hcp Co (P63/mmc): calculated and measured properties

C33
- calculated, MACE-MPA-0 (machine-learned potential): 401 GPa
- calculated, RPBE: 375 GPa
- calculated, DFT-LDA: 507.3 GPa
- calculated, optB88-vdW: 413 GPa
- calculated, DFT (PBE): 406.3 GPa
- calculated, vdW-DF-cx: 459 GPa
- calculated, CHGNet 0.3.0 (machine-learned potential): 173.1 GPa
- calculated, SevenNet-0 (machine-learned potential): 209.1 GPa
- calculated, revPBE+D3: 463 GPa
- calculated, DFT (PBEsol): 468.7 GPa
- calculated, revPBE: 384 GPa
- calculated, r2SCAN meta-GGA: 393 GPa
- calculated, MEAM (force field): 339.3 GPa
- calculated, optB86b-vdW: 441 GPa
- measured: 372.4 GPa (hcp, single crystal, 73 K)
- measured: 358.1 GPa (hcp, single crystal, 298 K)
- measured: 358 GPa (hcp, single crystal)
- measured: 373.6 GPa (hcp)

Grüneisen parameter at 300 K
- calculated, r2SCAN meta-GGA: 2.8
- measured: 1.87 (derived from expansion, compressibility and heat capacity)
- measured: 2 (295 K, from tabulated expansion)
- measured: 1.9 (298 K)
- measured: 1.95

Plasma energy
- calculated, r2SCAN meta-GGA: 7.16 eV
- calculated, DFT (PBEsol): 6.346 eV
- calculated, DFT (PBE): 6.283 eV
- measured: 3.97 eV (Drude fit by eye to infrared optical constants)

C12
- calculated, DFT (PBEsol): 189.6 GPa
- calculated, SevenNet-0 (machine-learned potential): 62.4 GPa
- calculated, BEEF-vdW: 160 GPa
- calculated, revPBE+D3: 187 GPa
- calculated, r2SCAN meta-GGA: 218.3 GPa
- calculated, MEAM (force field): 140.4 GPa
- calculated, rVV10: 174 GPa
- calculated, OFR2: 205 GPa
- calculated, DFT (PBE): 170.6 GPa
- calculated, PBE+D3: 185 GPa
- calculated, AM05: 190 GPa
- calculated, rev-vdW-DF2: 180 GPa
- calculated, DFT-LDA: 210.1 GPa
- calculated, EAM (force field): 158.8 GPa
- measured: 165 GPa (single crystal, 300 K)
- measured: 166.2 GPa (hcp, single crystal, 73 K)
- measured: 165.12 GPa (α (hcp), single crystal, 298 K, adiabatic)

Resistivity at 300 K
- calculated, phonons alone in PBEsol, with the spins held in order, at 300 K: 2.56 μΩ cm
- measured: 6.24 μΩ cm (hexagonal, 298 K)
- measured: 6.25 μΩ cm (α (hcp), 293 K)
- measured: 5.6 μΩ cm (hexagonal, bulk)

C13
- calculated, SevenNet-0 (machine-learned potential): 8.82 GPa
- calculated, vdW-DF-cx: 128 GPa
- calculated, DFT-LDA: 152 GPa
- calculated, revPBE: 105 GPa
- calculated, rev-vdW-DF2: 124 GPa
- calculated, RPBE: 102 GPa
- calculated, OFR2: 134 GPa
- calculated, rVV10: 116 GPa
- calculated, revPBE+D3: 119 GPa
- calculated, r2SCAN meta-GGA: 122.1 GPa
- calculated, optB88-vdW: 123 GPa
- calculated, vdW-DF2: 100 GPa
- calculated, DFT (PBEsol): 131 GPa
- calculated, DFT (PBE): 114 GPa
- measured: 103 GPa (hcp)
- measured: 102.7 GPa

C11
- calculated, OFR2: 399 GPa
- calculated, CHGNet 0.3.0 (machine-learned potential): 181.2 GPa
- calculated, BEEF-vdW: 334 GPa
- calculated, optB88-vdW: 369 GPa
- calculated, DFT-LDA: 459.4 GPa
- calculated, SevenNet-0 (machine-learned potential): 162 GPa
- calculated, revPBE+D3: 406 GPa
- calculated, rev-vdW-DF2: 387 GPa
- calculated, revPBE: 338 GPa
- calculated, DFT (PBEsol): 413 GPa
- calculated, vdW-DF-cx: 405 GPa
- calculated, DFT (PBE): 360.7 GPa
- calculated, EAM (force field): 264.9 GPa
- calculated, r2SCAN meta-GGA: 328.2 GPa
- measured: 307 GPa (hexagonal, single crystal, 298 K, adiabatic)

Poisson's ratio
- calculated, PBE+D3: 0.286
- calculated, DFT (PBEsol): 0.288
- calculated, BLYP: 0.301
- calculated, r2SCAN meta-GGA: 0.338
- calculated, DFT-LDA: 0.292
- calculated, MEAM (force field): 0.311
- calculated, rev-vdW-DF2: 0.289
- calculated, DFT (PBE): 0.29
- calculated, EAM (force field): 0.294
- calculated, r2SCAN0: 0.213
- calculated, PET-OMat-S (machine-learned potential): 0.244
- calculated, OFR2: 0.302
- calculated, vdW-DF3-opt2: 0.289
- calculated, rVV10: 0.293
- measured: 0.31 (polycrystal, 295 K)
- measured: 0.32 (α (hexagonal))
- measured: 0.33

C66
- calculated, optB86b-vdW: 105 GPa
- calculated, PBE+D3: 106 GPa
- calculated, r2SCAN0: 95.6 GPa
- calculated, vdW-DF-cx: 109 GPa
- calculated, RPBE: 86.3 GPa
- calculated, rVV10: 95 GPa
- calculated, revPBE: 88.8 GPa
- calculated, DFT (PBEsol): 112 GPa
- calculated, vdW-DF3-opt2: 105 GPa
- calculated, revPBE+D3: 110 GPa
- calculated, DFT (PBE): 95.5 GPa
- calculated, DFT-LDA: 126 GPa
- calculated, BLYP: 79.2 GPa
- calculated, optB88-vdW: 97.3 GPa
- measured: 70.6 GPa (hexagonal, single crystal, 298 K)
- measured: 71 GPa (hcp, 298 K)

Cohesive energy
- calculated, r2SCAN+rVV10: 4.97 eV/atom
- calculated, r2SCAN meta-GGA: 4.7 eV/atom
- calculated, DFT (PBE): 5.02 eV/atom
- measured: 105 kcal/mol, or 4.55 eV per atom (298 K)